DFT results

| compound | space group | method | remark | calculated band-gap energy [eV] | experiment |
|---|---|---|---|---|---|
| Ca32MnTi7N32 | P1 | r2SCANh | - | 1.42 | - |
| CaCu3Ni4V16O48 | C2 | HSE06 hybrid DFT | - | 3.45 | - |
| Sb2Se2S | Pnma | G0W0 with spin-orbit coupling | - | 1.57 | Sb2Se2S (alloy, Pnma): band gap 1.25 eV (nanostructure, optical absorption) |
| Pr3Al4Si6 | P-3m1 | r2SCAN meta-GGA | 4f levels left out | 0.00 | - |
| In31CrO32 | I4mm | HSE06 hybrid DFT | - | 1.74 | - |
| epsilon-silver vanadium oxide | C2/m | HSE06 hybrid DFT | - | 2.20 | Ag2V4O11 (C2/m): band gap 2.1 eV (nanostructure, UV-vis absorption) |
| ZnSnO2 | C2/m | HSE06 hybrid DFT | - | 2.40 | - |
| Sr3Ga2O6 | R-3 | PBE0 | - | 5.18 | - |
| Sr2YCu2NbO8 | P4/mmm | r2SCAN+U | - | 1.34 | - |
| Cu2ZnSnTe3Se | Cm | HSE06 hybrid DFT | - | 0.39 | - |
| monoclinic magnesium tungstate | - | HSE06 hybrid DFT | - | 4.86 | optical gap 4.17 eV (at an unstated temperature, by ultraviolet–visible spectroscopy, on a sample made by solid-state reaction) |
| MgP2 | C2/c | HSE06 hybrid DFT | - | 1.42 | - |